DFT results

- Co3H8O12P2 (P2_1/c): HSE06 volume 8.8 Å³ per atom
- Hg4MgSe6Zn (Cm): PET-OMat-S+D3(BJ) (machine-learned potential) volume 27.6 Å³ per atom
- Lu2Pb2O7 (Fd-3m): MACE-MPA-0 (machine-learned potential) volume 13.5 Å³ per atom
- AgAlGe2La (I-4m2): PBEsol volume 20.2 Å³ per atom
- Ge3Hf8Ni (P422): PBEsol volume 18.4 Å³ per atom
- AlMnRuZr (F-43m), +1.6% [001] uniaxial strain: PBEsol volume 14.8 Å³ per atom
- As3In4Na4P (P1): MACE-MPA-0 (machine-learned potential) volume 27.5 Å³ per atom
- NaAuO2 (Cmcm): AM05 volume 15.5 Å³ per atom
- Al3NiOs2U3 (P-62m): PBEsol volume 17.5 Å³ per atom
- CGeSi (Ima2): PBEsol volume 13.5 Å³ per atom
- MoPtSe2Te2 (Cm): r2SCAN+rVV10 volume 23.6 Å³ per atom
- S (Cmcm), P = 1.5 GPa: HSE06+D3 volume 22.7 Å³ per atom; vs experiment: S (Fddd) at ambient pressure: volume = 26.15 Å³/atom (293 K, diffraction)